First-principles data

- Ti-Zr-Zn compound TiZr2Zn3 in #123: OFR2 near-Fermi-level density of states (DOS, window half-width ≈ 0.4 eV) 0.605 states/eV per atom
- LiAgGa2Se4 in I-4: MACE-MPA-0 (machine-learned potential) ΔEf -0.7 eV/atom
- ordered Sc0.5Ga0.25Al0.25N in #10, +2% strain applied along the [100] axis: PET-OMat-S (machine-learned potential) volume per atom 10 Å³ per atom
- L10 NbIr: r2SCAN meta-GGA lattice parameter a 2.860 Å, lattice parameter c 3.873 Å, calculated density 14.94 g/cm3, mean nearest-neighbor separation 2.800 Å; vs experiment: a = 2.848, c = 3.863 Å (diffraction), density = 15.2 g/cm³ (L1_0)
- Pd-Au-Zn compound Pd2AuZn3 in #123, biaxial ε∥ = +1%, (001) plane: LDA (VWN) calculated VBM–CBM gap 0.0 eV
- CaYB2O6 in #148: DFT (PBEsol) volume per atom 12 Å³ per atom
- Ba-Zn-Ga-Sn compound BaZn2GaSn in #107: r2SCAN meta-GGA ΔEf -0.4 eV/atom
- lanthanum cobalt nickel phosphide LaCoNiP2 in #119, biaxial ε∥ = -1%, (001) plane: r2SCAN meta-GGA lattice parameter a 3.769 Å, calculated density 6.602 g/cm3, mean nearest-neighbor separation 2.406 Å, minimum first-shell distance around La 3.126 Å, distance from lanthanum to the furthest atom in its first coordination sphere 3.391 Å, lattice strain perpendicular to the (001) planes 1.341 %
- Ce-Ir compound CeIr in #194: PET-OMat-S (machine-learned potential) elastic modulus C44 28.45 GPa, Poisson's ratio (Voigt–Reuss–Hill average) 0.380, aggregate compressional wave velocity VP 3.576 km s⁻¹, transverse acoustic velocity vT in polycrystalline form 1.574 km s⁻¹, elastic-constant Debye temperature TD 185.1 K
- Cr-Rh compound CrRh4 in #87, +0.5% strain applied along the [100] axis: r2SCAN+rVV10 near-Fermi-level density of states (DOS, window half-width ≈ 0.2 eV) 0.953 states/eV per atom, spin polarization around the Fermi energy 24.18 %, maximum local spin moment 2.847 Bohr magnetons
- ordered Hg0.4Zn0.6S0.6Te0.4 in #160: r2SCAN+D3(BJ)-ATM ΔEf -0.5 eV/atom
- orthorhombic KNbO3, biaxial ε∥ = -1.6%, (010) plane: r2SCAN+D3(BJ)-ATM static relative permittivity 46; vs experiment: unstrained KNbO3 (perovskite, Amm2): static permittivity = 700 (298 K)
- ordered LaTa0.5Nb0.5O4 in #8: DFT (PBEsol) Hill shear modulus 61.16 GPa, isotropic Young's modulus in the Voigt–Reuss–Hill (VRH) scheme 158.8 GPa, maximum phonon frequency at Γ (simulation cell) 803.6 cm-1, mixing energy relative to LaTaO4 and LaNbO4 in the Cmc21 structure 0.393 meV per atom, Poisson's ratio (Voigt–Reuss–Hill average) 0.298, aggregate compressional wave velocity VP 5.515 km s⁻¹
- RuPdGa2 in Fm-3m: MACE-MPA-0 (machine-learned potential) bulk modulus 178 GPa
- Ca-Ni-In-Zn compound CaNi2InZn2 in #164: HSE03 near-Fermi-level density of states (DOS, window half-width ≈ 0.2 eV) 0.337 states/eV per atom, Hill shear modulus 29.12 GPa, isotropic Young's modulus in the Voigt–Reuss–Hill (VRH) scheme 75.95 GPa, elastic modulus C11 137.0 GPa, elastic modulus C12 65.71 GPa, elastic modulus C13 39.79 GPa
- MgYZn2Pb in I-4m2: r2SCAN meta-GGA volume per atom 22 Å³ per atom